rock-salt CrN in Fm-3m by PET-OMat-S (machine-learned potential) (remark: not the ground state; without LO-TO splitting) → ω_max(Γ) 188 cm-1 [expt.: CrN (Fm-3m): highest zone-centre phonon 403 cm⁻¹ (film, 300 K, far-infrared ellipsometry)]
Sn₃CdMgSe₅ in Cm by LDA (remark: doubtful: the gap is so narrow that the bands may be crossed or inverted) → calculated smallest valence-to-conduction band gap at the same k-point 0.487 eV
MgCd₂ZnTe₄ in Cm, +1.5% shear strain between [100] and [010] by MACE-MPA-0+D3(BJ) (machine-learned potential) → E_strained − E_unstrained 0.191 meV atom⁻¹, τ_shear 0.125 GPa
Ni₄AuCuSn₂ in Amm2 by r2SCAN → density of states within about 0.2 eV of the Fermi energy 0.564 states/eV per atom
Ga₄SbAs₂P in P4̄2m, +1% biaxial strain in the (001) plane by PBE → lattice parameter a 5.875 angstrom, unit cell dimension c 5.745 angstrom, ρ 4.870 g/cm^3, average nearest-neighbor distance ⟨dNN⟩ 2.487 angstrom, smallest first-neighbour distance of arsenic 2.517 angstrom, longest As bond length in the first coordination shell 2.517 angstrom
CdHgSSe in P3m1, +2% biaxial strain in the (0001) plane by LDA → lattice parameter a 4.265 angstrom, unit cell dimension c 6.718 angstrom, ρ 6.653 g/cm^3, average nearest-neighbor distance ⟨dNN⟩ 2.560 angstrom, smallest first-neighbour distance of selenium 2.619 angstrom, longest Se bond length in the first coordination shell 2.630 angstrom
TiRu₃Al₆ in Amm2, at 5 GPa by rev-vdW-DF2 → density of states within about 0.2 eV of the Fermi energy 0.406 states/eV per atom
BaAl₂TiO₆ in R32 by MACE-MPA-0 (machine-learned potential) → lowest optical phonon frequency at Γ (imaginary shown as negative) -340.6 cm-1
NiAs-type VS in P63/mmc by PBEsol → V/N 12.8 Å³/atom [expt.: volume 14.21 Å³/atom (diffraction)]
CdPbS₂ in P4/mmm, at 2 GPa by PET-MAD-S 1.6 (machine-learned potential) → lowest optical phonon frequency at Γ (imaginary shown as negative) 38.81 cm-1
InGa6Sb7 in R3m, +2% uniaxial strain along [11-20] by PBE → E_strained − E_unstrained 2.197 meV atom⁻¹, uniaxial normal stress (compression negative) 1.187 GPa
BaMn2Al9 in C2/c by PBE → V/N 19.3 Å³/atom
PbSi₃C₄ in P3m1, +0.75% uniaxial strain along [11-20] by PBE → V/N 12.4 Å³/atom
zinc-blende cadmium selenide by MACE-MPA-0 (machine-learned potential) → V/N 30.3 Å³/atom [expt.: CdSe (P63mc): volume 28.05 Å³/atom (diffraction)]
TiWN in P3m1 by PBE → density of states within about 0.2 eV of the Fermi energy 0.404 states/eV per atom, Fermi-surface average of vF 5.420 10⁵ m/s
2H-WSSe in P6₃mc by PBE+D3(BJ) → ρ 8.795 g/cm^3, average nearest-neighbor distance ⟨dNN⟩ 2.452 angstrom, lattice parameter a 3.216 angstrom, unit cell dimension c 12.44 angstrom, mean distance between the tungsten site and the 6 closest atoms 2.472 angstrom
LaScP in I4/mmm by r2SCAN → calculated bandgap energy 0.00 eV
A15 trivanadium silicide in Pm3̄n, +1% biaxial strain in the (111) plane by PBEsol → V/N 12.7 Å³/atom [expt.: unstrained V3Si (Pm-3n): volume 13.03 Å³/atom (diffraction)]
fluorite-type mercuric fluoride, on the lattice of CdF2 by HSE06@PBE → calculated smallest valence-to-conduction band gap at the same k-point 2.946 eV
rhombohedral barium titanate in R3m by MACE-MPA-0 (machine-learned potential) → V/N 13.5 Å³/atom [expt.: volume 12.83 Å³/atom (diffraction)]
GeSi7 in Amm2, +0.5% uniaxial strain along [001] by PBEsol → lowest optical phonon frequency at Γ (imaginary shown as negative) 82.81 cm-1
ScNbO4 in P-4m2, at 12 GPa by PBE → V/N 10.2 Å³/atom
SrPbTi₂O₆ in P4/mmm, +2.4% biaxial strain in the (001) plane, other dimensions held by r2SCAN (remark: doubtful) → reciprocal of the direction-averaged inverse hole effective mass 1.662 mₑ
LaSc₂RuO₆ in R3, +4.5% shear strain between [0001] and [1-100] by HSE06+D3(BJ)-ATM → maximum site-projected spin moment 0.641 μB
MnP-type nickel monosilicide in Pnma by PBEsol → ρ 6.102 g/cm^3, average nearest-neighbor distance ⟨dNN⟩ 2.265 angstrom, lattice parameter a 5.117 angstrom, b 3.353 angstrom, unit cell dimension c 5.506 angstrom, mean distance between the nickel site and the 10 closest atoms 2.460 angstrom [expt.: density 5.927 g/cm³ (X-ray), a = 5.178, b = 3.331 Å (orthorhombic Pnma, Pnma setting, powder XRD, on the paper's own axes)]
Ba₂SrTi₃O₉ in Pm, -1.2% biaxial strain in the (001) plane by WC → calculated smallest valence-to-conduction band gap at the same k-point 2.299 eV
SiSn in P-3m1 by PBE → elastic tensor component C33 107.8 GPa, elastic tensor component C44 23.73 GPa
Hg4Zn4S3Te5 in P3m1 by PBE (remark: doubtful: it includes the strain energy of another functional's geometry) → formation energy from the elements -0.31 eV atom⁻¹
GeSiO4 in Pmn21, +1.6% biaxial strain in the (001) plane by PBEsol → lattice parameter a 2.827 angstrom, b 8.795 angstrom, unit cell dimension c 4.237 angstrom, ρ 5.193 g/cm^3, average nearest-neighbor distance ⟨dNN⟩ 1.823 angstrom, smallest first-neighbour distance of germanium 1.861 angstrom
Al₄PAs₂Sb in P3m1 by r2SCAN → elastic tensor component C33 155.3 GPa, elastic tensor component C44 33.28 GPa, Poisson's ratio (Voigt–Reuss–Hill average) 0.259, estimated Vickers hardness (empirical correlation) 6.227 GPa, longitudinal wave velocity of the polycrystalline aggregate 5.952 km s⁻¹, shear sound speed (polycrystalline) 3.394 km s⁻¹
Cu₃VSe₂S₂ in Cmm2, +1.2% biaxial strain in the (010) plane by PET-OMAD-S+D3(BJ) (machine-learned potential) → V/N 18.9 Å³/atom
ScAlN2 in P4/mmm, +3% biaxial strain in the (100) plane, other dimensions held by r2SCAN → electron effective mass m* 0.30 mₑ